According to r²SCAN+rVV10, Na4MnPu3Se8 (R-3m, No. 166) has a magnetisation of 0.55 T and a spin polarisation at Fermi level of 100 %.
At the r2SCAN level, Ce2PO2 (P-3m1, No. 164) shows a volume of 18 Å³/atom.
According to r2SCAN, Ba4ScRu3O12 (R-3m, No. 166) has a volume of 14 Å³/atom.
According to r2SCAN, Zr8FeRh3 (C222, No. 21) has a plasma frequency of 2.67 eV, a rms Fermi velocity of 2.15 ×10⁵ m/s, a resistivity times mean free path of 16.6 ×10⁻¹⁶ Ω m², a lowest plasma frequency of 2.48 eV, a highest plasma frequency of 2.80 eV and a resistivity times mean free path along best axis of 15.4 ×10⁻¹⁶ Ω m².
According to r2SCAN, Sc4Ni3Si (Pmm2, No. 25) has a unscreened plasma energy of free electrons of 3.35 eV, a least unscreened plasma energy over polarisations of 1.61 eV, a lowest plasmon of 14.44 eV, a plasmonic quality −ε1/ε2 at 633 nm of 0.19, a sunlight absorbed by an opaque piece of 41 % and a daylight through a 10 nm film of 28 %.
At the r2SCAN level, Ta4Nb3W (P4/mmm, No. 123) shows a bulk modulus of 202 GPa.
At the r2SCAN level, Ti4AsSe5 (C2/m, No. 12) shows a volume of 20 Å³/atom.
According to r2SCAN, K2CdP2O7 (C2/c) has a volume of 14 Å³/atom. In experiments on K2CdP2O7 (C2/c), the volume is 13.78 Å³/atom (diffraction).